First-principles data

When Sr2PdPtAs2 (space group Pc) is calculated with r²SCAN, the density of states within about 0.4 eV of the Fermi level is 0.399 states/eV per atom.

We ran HSE06+D3(BJ) on Sn<sub>2</sub>ZrS<sub>3</sub>Se<sub>3</sub> (space group P3m1, #156) (biaxially strained by +1% in the (0001) plane) and found that its calculated smallest direct gap is 1.595 eV, its energy relative to the unstrained cell is 2.229 meV/atom and its mean in-plane stress, positive in tension is 1.523 GPa.

When anatase (TiO<sub>2</sub>) (biaxially strained by +1% in the (100) plane) is calculated with r²SCAN (remark: without LO-TO splitting), the highest zone-center phonon frequency is 646 cm-1. In experiments on unstrained TiO2 (anatase, I41/amd), the highest zone-centre phonon is 639 cm⁻¹ (powder, Raman).

We ran HSE on AlIrMnTa (space group F-43m, #216) (ε_[111] = +0.75%, uniaxial) and found that its calculated band gap is 0.93 eV.

When ZnBaO<sub>2</sub> (space group Cmcm, #63) (biaxially strained by +3% in the (010) plane) is calculated with N12-SX, the calculated band gap is 3.78 eV.

When SnPbBi<sub>2</sub>O<sub>6</sub> (space group R-3, #148) is calculated with r²SCAN, the mean electron effective mass is 0.66 m_e.

When PtMoZr<sub>2</sub> (space group Fm-3m, #225) is calculated with LDA, the volume is 17.3 Å³/atom.

When Pb5Se4Te (space group R-3m) (+1% biaxial strain in the (0001) plane) is calculated with HSE, the volume is 30.7 Å³/atom.

When PdGeSe<sub>4</sub> (space group P2/m, #10) is calculated with vdW-DF-cx, the formation energy is -0.24 eV/atom.

We ran PET-OMAD-S+D3(BJ) (machine-learned potential) on B<sub>4</sub>P<sub>2</sub>AsSb (space group Amm2, #38) (at 10 GPa) and found that its volume is 12.4 Å³/atom.

When Mg3N2 (space group R-3c) is calculated with r²SCAN (remark: without LO-TO splitting), the highest zone-center phonon frequency is 572 cm-1.

When BiBa<sub>2</sub>Rb<sub>2</sub>Sb (space group P-4m2, #115) is calculated with HSE, the density is 4.256 g/cm³, the mean distance to the nearest neighbour is 3.658 Å, the lattice constant a is 5.982 Å, the lattice constant c is 16.93 Å and the mean distance from the Rb site to its 4 nearest neighbours is 3.664 Å.

We ran r²SCAN on PdBa<sub>2</sub>H<sub>4</sub> (space group I4/mmm, #139) and found that its lattice constant a is 4.089 Å, its lattice constant c is 14.93 Å, its density is 5.124 g/cm³ and its mean distance to the nearest neighbour is 2.202 Å.

We ran r²SCAN on In<sub>2</sub>Co<sub>3</sub>Ge<sub>2</sub> (space group Immm, #71) and found that its density of states within about 0.2 eV of the Fermi level is 0.544 states/eV per atom.

When AgLaF<sub>4</sub> (space group P4/mmm, #123) is calculated with BLYP, the volume is 16.8 Å³/atom.

We ran LDA on Mo<sub>3</sub>TiSe<sub>2</sub>Te<sub>6</sub> (space group P3m1, #156) (ε_[1-100] = -1%, uniaxial) and found that its calculated band gap is 0.00 eV.